Compound, Space group, System, Theory, Remark, Result, expt.
Co₃Sn₂, R3̄m, +1.5% isotropic strain within the (0001) plane, r2SCAN meta-GGA, -, net spin moment 0.8 μ_B/atom, -
Ga₂AlP₃, Cmc2₁, +2.4% isotropic strain within the (100) plane, revPBE, -, hole eff. mass (directional harmonic avg.) 0.313 m0, -
NiCd₃, Pm3̄m, using the PdCd₃ cell parameters, DFT (PBEsol), -, electronic density of states near the Fermi level (within about 0.2 eV) 0.431 states/eV per atom; average vF 8.721 10⁵ m/s; maximum atom-resolved spin moment 0.000 μ_B, -
CuAl2-type CrSb₂, -, in the ferromagnetic phase, DFT (PBEsol), -, V/N 19 Å3/atom, CrSb2 (Pnnm): volume = 22.59 Å³/atom (diffraction)
Ge₂Fe₂O₅, P3̄m1, -, MS2, -, electronic density of states near the Fermi level (within about 0.2 eV) 0.572 states/eV per atom; spin polarization near the Fermi level -52.98 %; maximum atom-resolved spin moment 3.578 μ_B, -
ScAlN2, Pna21, -0.75% biaxial strain in the (100) plane, DFT (PBEsol), doubtful, hole eff. mass (directional harmonic avg.) 0.762 m0, -
Na₂TaNbO₆, R3, +1% isotropic strain within the (0001) plane, HSE06@PBE, -, calculated bandgap energy 6.2 eV, -
K₂FCl, P4/mmm, -, PET-MAD-S 1.6 (machine-learned potential), -, V/N 26 Å3/atom, -
Sn2ZnO3, P4mm, -, rev-vdW-DF2, -, cell parameter a 3.873 Å; length of lattice vector c 14.04 Å; D_calc 5.529 g/cm^3; mean nearest-neighbor separation 2.128 Å, -
B1 SrO, -, external pressure of 5 GPa, DFT (PBE), -, V/N 17 Å3/atom, SrO (Fm-3m) at ambient pressure: volume = 14.99 Å³/atom (diffraction)
2H-TaS2, P63/mmc, -, DFT-LDA, -, electronic density of states near the Fermi level (within about 0.2 eV) 0.754 states/eV per atom, -
AgInS2, I4/mcm, -, r2SCAN meta-GGA, -, D_calc 5.632 g/cm^3; mean nearest-neighbor separation 2.641 Å; cell parameter a 7.213 Å; length of lattice vector c 6.502 Å; average of the 10 shortest interatomic distances from the Ag site 3.127 Å, "AgInS2 (chalcopyrite, I-42d): density = 5 g/cm³ (X-ray)"
cubic CsPbBr₃, Pm3̄m, "[110], [001] shear strain component = +5.4%", DFT (PBEsol), -, strain energy 1.500 meV atom⁻¹; shear stress σs 0.222 GPa, -
PbV₅Ge₆, P3m1, using the PbSi₅Ge₆ cell parameters, DFT (PBE), doubtful, electronic density of states near the Fermi level (within about 0.4 eV) 0.836 states/eV per atom; spin polarization near the Fermi level 12.26 %; maximum atom-resolved spin moment 0.626 μ_B, -
ZrO₂, P4₂/nmc, +1.2% isotropic strain within the (001) plane, HSE06@PBE, -, calculated bandgap energy 5.8 eV, "unstrained ZrO2 (tetragonal, P42/nmc): band gap = 5.78 eV (direct)"
PbSi₂N₄, I4̄2d, -, GFN1-xTB (tight binding), -, V/N 13 Å3/atom, -
Mo2CSi, R-3m, -, DFT (PBEsol), -, enthalpy of formation -0.2 eV per atom, -
GeSb2S4, -, sheet, DFT-LDA, doubtful, E_vac − E_CBM 6.0 eV, -
Ti₂S₂SeTe, P3m1, -, r2SCAN meta-GGA, doubtful: it includes the strain energy of another functional's geometry, enthalpy of formation -1.1 eV per atom, -
NiSi2, Fm-3m, -2.25% uniaxial strain along [110], GFN1-xTB (tight binding), without LO-TO splitting, ω_max(Γ) 230 cm⁻¹, -
Ga₂NI, P6̄m2, -, rVV10, -, electronic density of states near the Fermi level (within about 0.2 eV) 0.184 states/eV per atom, -
β-FeSe, P4/nmm, using the FeTe cell parameters, rev-vdW-DF2, -, mean nearest-neighbor separation 2.304 Å; average of the 4 shortest interatomic distances from the Se site 2.304 Å, -
fcc Co, -, -, WC+SOC, -, electronic DOS g(EF) 1.252 states/eV per atom; average vF 3.552 10⁵ m/s; maximum atom-resolved spin moment 1.666 μ_B, "Co (cubic close-packed (fcc), nanocrystalline, Fm-3m): ordered moment = 1.8 μB (film, 21.6 nm, for Co, 300 K, SQUID magnetometry)"
SnPbGe₂Se₄, Pm, +0.75% isotropic strain within the (001) plane, DFT-LDA, -, "hole eff. mass (directional harmonic avg.) 0.375 m0; strain energy 0.810 meV atom⁻¹; average in-plane normal stress (+ tensile, − compressive) 0.706 GPa", -
GaInN₂, P3m1, -, SevenNet-0+D3(BJ) (machine-learned potential), -, enthalpy of formation -0.2 eV per atom, -
CdZnW2O8, P2, -, DFT-LDA, doubtful, me* 1.94 m0, -
YScN₂, P4/mmm, uniaxial strain ε = -3% along [100], DFT (PBEsol), without LO-TO splitting, ω_max(Γ) 521 cm⁻¹, -
Ag₂CoSnO₄, C2/m, magnetic moments reversed on every other (001) plane, DFT (PBE), -, maximum atom-resolved spin moment 2.494 μ_B; energy difference ΔE relative to the calculation started from ferromagnetic (FM) order -12.19 meV per Co atom, -
ScTaO₄, Cmmm, -, DFT (PBEsol), doubtful, me* 0.83 m0, -
In4PAs2Sb, Aem2, -, DFT (PBE), -, enthalpy of formation -0.2 eV per atom, -
CuPt-ordered Ga₂PAs, -, "uniaxially strained by +3% along [0001], zero transverse strain", GFN1-xTB (tight binding), without LO-TO splitting, ω_max(Γ) 280 cm⁻¹, -
NbP, I4₁md, -3% isotropic strain within the (110) plane, r2SCAN meta-GGA, without LO-TO splitting, ω_max(Γ) 413 cm⁻¹, "unstrained NbP (I41md): highest zone-centre phonon = 391 cm⁻¹ (single crystal, Raman at room temperature)"